- Mg2Ba2Sb3 in C2/m, +1% strain along the [001] axis, no transverse cell relaxation: PBEsol (remark: doubtful: the gap is so narrow that the bands may be inverted) mean electron effective mass 0.39 m_e
- MnNiY in Pmma: OFR2 (remark: doubtful: it includes the strain energy of another functional's geometry) formation energy -0.05 eV/atom
- MoTi4GeSi2 in Imm2, -2.4% biaxial strain parallel to (001): r²SCAN density of states within about 0.2 eV of the Fermi level 0.597 states/eV per atom, energy relative to the unstrained cell 10.46 meV/atom, mean in-plane stress, positive in tension -4.726 GPa
- 3R-copper indium oxide, [0001]–[11-20] shear strain: +1.12%: r2SCAN+rVV10 energy relative to the unstrained cell 0.093 meV/atom, shear stress 0.197 GPa
- AgCo2 in I4/mmm: PET-OMat-S (machine-learned potential) volume 13.3 Å³/atom
- CoFeSe3 in Cmc2_1: r²SCAN lattice constant a 3.501 Å, lattice constant b 18.39 Å, lattice constant c 4.899 Å, density 7.407 g/cm³, mean distance to the nearest neighbour 2.327 Å
- RuVCoGa in F-43m: PBEsol net magnetic moment 0.24 μB/atom; vs measured: RuVCoGa (alloy, Pm-3m): saturation moment per atom 0.21 μB (5 K, VSM magnetisation isotherm up to 40 kOe)
- tungsten in Im-3m, -2.25% strain along the [111] axis, no transverse cell relaxation: PBEsol density of states within about 0.2 eV of the Fermi level 0.457 states/eV per atom, mean Fermi velocity 8.253 10⁵ m/s, uniaxial stress, positive in tension -13.38 GPa
- ScAg2GaS4 in P1: HSE06 calculated band gap 2.89 eV
- HgCdSTe in P3m1, +1% biaxial strain parallel to (11-20): r²SCAN lattice constant a 4.425 Å, lattice constant c 7.307 Å, density 6.400 g/cm³, mean distance to the nearest neighbour 2.646 Å, shortest distance from Hg to its first shell of neighbours 2.579 Å, longest distance from Hg to its first shell of neighbours 2.798 Å
- InTe2 in P-3m1: GW (G0W0 from PBE) calculated band gap 0.00 eV
- Mo5Sc in C2/m: r²SCAN density of states within about 0.2 eV of the Fermi level 0.654 states/eV per atom, shear modulus (Hill average) 93.28 GPa, Young's modulus (Hill average) 243.6 GPa, Poisson's ratio (Hill average) 0.306, longitudinal speed of sound in a polycrystal 6.105 km/s, transverse speed of sound in a polycrystal 3.230 km/s
- K5AgO2Te in P4/mmm: PET-MAD-S 1.6 (machine-learned potential) bulk modulus 24 GPa
- InIr4Ca2Si3 in P-4m2: PBEsol calculated band gap 0.00 eV
- PdNiAuIn in Pmmm: PET-OMat-S (machine-learned potential) formation energy -0.25 eV/atom
- KClF6 in R-3m, +0.8% biaxial strain in the (11-20) plane: BLYP+D3 (remark: doubtful) hole mass (harmonic mean over directions) 3.958 m_e
- PbCl2-type cadmium(II) fluoride: HSE06 volume 12.5 Å³/atom; vs measured: CdF2 (Fm-3m): volume 13.03 Å³/atom (diffraction)
- dibarium trisilicate in C2/m: r²SCAN hole mass (harmonic mean over directions) 2.862 m_e
- ZnMoN2 in P63mc: PBEsol reflectance at 589 nm 41.31 %, refractive index at 589 nm 4.202, extinction coefficient at 589 nm 1.256, refractive index at 193 nm 2.241, extinction coefficient at 193 nm 2.468
- CoPt2Ni8 in C2/m, +1% biaxial strain in the (010) plane, other dimensions held: PBEsol density of states within about 0.4 eV of the Fermi level 1.400 states/eV per atom, spin polarisation near the Fermi level -59.20 %, largest spin moment on one atom 1.899 μB, energy relative to the unstrained cell 3.591 meV/atom, mean in-plane stress, positive in tension 4.848 GPa
- Ni3Rh3Fe in I4mm: PBEsol density 10.73 g/cm³, mean distance to the nearest neighbour 2.518 Å, lattice constant a 2.609 Å, lattice constant c 24.59 Å, mean distance from the Rh site to its 12 nearest neighbours 2.602 Å
- Ga4AgPd3Ca2 in P-4m2, +1% biaxial strain parallel to (001): mBEEF calculated band gap 0.00 eV
- Ir4FeLa2Si3 in P-4m2: HSE06 (remark: not the ground state) density of states within about 0.2 eV of the Fermi level 0.413 states/eV per atom, spin polarisation near the Fermi level -15.72 %, largest spin moment on one atom 3.290 μB
- Cu15Pt in P-6m2: HSE12s volume 12.4 Å³/atom
- Ag2LiCl3 in Fmmm: MN15-L onset of strong absorption (10 per μm) 4.278 eV, reflectance at 589 nm 10.95 %, refractive index at 589 nm 1.989, extinction coefficient at 589 nm 0.000, refractive index at 193 nm 2.096, extinction coefficient at 193 nm 0.781
- Bi2YLi3 in P-3m1: HSE06 calculated band gap 0.00 eV
- In8Pd in I4/mmm: PBEsol (remark: doubtful) density of states within about 0.2 eV of the Fermi level 0.467 states/eV per atom
- AlCo2Mn in Pm-3m: mBEEF spin polarisation near the Fermi level 30.77 %, largest spin moment on one atom 3.307 μB
- Pt3Mo in P6_3/mmc: r²SCAN transverse speed of sound in a polycrystal 2.391 km/s, elastic Debye temperature 322.1 K
- MnAg2F6 in C2/m: HSE06 (remark: doubtful) hole mass (harmonic mean over directions) 5.959 m_e
- carbon diselenide in Pna2_1: r2SCAN+rVV10 volume 29.2 Å³/atom
- InAlCu2O4 in R-3m, constrained to the Cu2InGaO4 lattice: r2SCAN+D3(BJ)-ATM mean electron effective mass 0.66 m_e